PBEsol gives ordered Sn0.75Si0.25O2 (space group P2, no. 3) a CBM effective mass of 0.21 m₀.

optB86b-vdW predicts that the Fe-Co-Pd compound Fe3Co2Pd (space group P-3m1, no. 164) (remark: doubtful: it includes the strain energy of another functional's geometry) has a formation energy from the elements of 0.07 eV/atom.

r2SCAN predicts that TaNb4CrN6 (space group P3m1) (+1.6% uniaxial strain along [11-20], other dimensions held) has an electronic DOS in a window of about ±0.4 eV centered on the Fermi energy of 0.294 states/eV per atom, an energy relative to the unstrained structure of 4.777 meV per atom and a uniaxial stress (tension positive) of 9.322 GPa.

PBEsol predicts that 4H-silicon carbide (uniaxially strained by -2.4% along [0001]) has a strain averaged over the two transverse directions of 0.253 %.

SevenNet-0 (machine-learned potential) gives B2 ScAg an average volume per atom of 20.5 Å³ per atom. When it is measured, the volume is 19.86 Å³/atom (diffraction).

MACE-MPA-0 (machine-learned potential) gives CdSc2PbO6 (cadmium scandium lead oxide) (space group P-6m2, no. 187) a lowest ω_opt(Γ) (< 0 if imaginary) of -178.2 cm⁻¹.

MACE-MPA-0 (machine-learned potential) gives Cd5 S1 Se6 Zn2 (space group R3m, no. 160) an average volume per atom of 27.7 Å³ per atom.

PBE+D3(BJ) gives In2 S1 Se2 (space group P-3m1, no. 164) (+1% (0001) biaxial strain) (remark: doubtful: the gap is so narrow that the bands may be crossed or inverted) a calculated lowest direct band-gap energy E_dir of 0.644 eV.

LDA predicts that ordered MoS1.75Se0.25 (space group P3m1, no. 156) (-1% (0001) biaxial strain) has a calculated bandgap energy of 0.62 eV.

PET-OMAD-S (machine-learned potential) gives L12 LaPb3 (space group Pm-3m) (+1% biaxial strain in the (001) plane) an average volume per atom of 29.6 Å³ per atom. Experimentally, unstrained LaPb3 (Pm-3m) has a volume of 30.16 Å³/atom (diffraction).

r2SCAN gives Ge3N4 (space group P31c) (+1% biaxial strain in the (0001) plane) an out-of-plane strain normal to (0001) of -0.598 %.

r2SCAN gives Co3NiSi8 (space group C2/m) (+1% uniaxial strain along [010]) an electronic DOS in a window of about ±0.4 eV centered on the Fermi energy of 0.264 states/eV per atom, an energy relative to the unstrained structure of 0.924 meV per atom and a uniaxial stress (tension positive) of 2.316 GPa.

r²SCAN+D3(BJ) predicts that MoSnSi (molybdenum tin silicide) (space group P3212, no. 153) (-3% (0001) biaxial strain) has an energy relative to the unstrained structure of 33.30 meV per atom and an average in-plane stress (tensile positive) of -11.82 GPa.

r2SCAN predicts that ordered Sr0.5Ca0.5NbO3 (space group Imm2, no. 44) has a formation energy from the elements of -3.11 eV/atom.

PBE gives L10 NiPt (space group P4/mmm, no. 123) a net magnetization of 0.53 μB/atom. Experiment gives Ni0.5Pt0.5 (alloy, Fm-3m) a saturation moment per atom of 0.22 μB (average moment per atom).

Stillinger-Weber (force field) gives HgCd5Te6 (mercury cadmium telluride) (space group Cm, no. 8) an average volume per atom of 33.9 Å³ per atom.